DFT results

| Crystal | Symmetry | Case | Theory | Computed band gap Eg [eV] | measured |
|---|---|---|---|---|---|
| ordered Ba0.5Ca0.5Si2 (110) | C2221 | d_slab = 13.0 Å | BLYP | 0.0 | - |
| Ge5SiTa3 (001) | C2 | d_slab = 6.8 Å | r2SCAN meta-GGA | 0.0 | - |
| güggenite (Cu2MgO3) | - | (100) surface plane, d_slab = 6.1 Å | DFT (PBE) | 0.0 | bulk Cu2MgO3 (Pmmn): band gap 1.0 eV |
| ordered Hf0.5Zr0.5Se2 (100) | I-4m2 | d_slab = 5.3 Å | DFT (PBE) | 0.8 | - |
| scandium aluminum oxide ScAlO3 | R-3c | - | r2SCAN meta-GGA | 4.5 | - |
| ordered In0.25Ga0.25Al0.5As0.5Sb0.5 | Fmm2 | - | r2SCAN meta-GGA | 0.6 | - |
| barium calcium sulfide BaCa2S3 | P-3m1 | (11-20) surface plane, d_slab = 8.3 Å | DFT (PBEsol) | 2.1 | - |
| aluminum antimonide AlSb | - | (110) surface plane, d_slab = 4.4 Å | TPSS | 1.5 | bulk AlSb (sphalerite, F-43m): band gap 1.58 eV (300 K, indirect) |
| yttrium aluminum nitride YAl3N4 | Pmmm | - | DFT (PBEsol) | 1.5 | - |
| zinc-blende CdTe | F-43m | - | r²SCAN+D4 | 1.3 | band gap 1.44 eV (β, 300 K) |
| As2Br2ScV | Pm | - | rev-vdW-DF2 | 0.6 | - |
| bismuth indium sulfide BiInS3 | Cm | - | HSE06@PBE | 1.9 | BiInS3 (Pnma): band gap 1.3 eV (film, 500 nm, optical absorption) |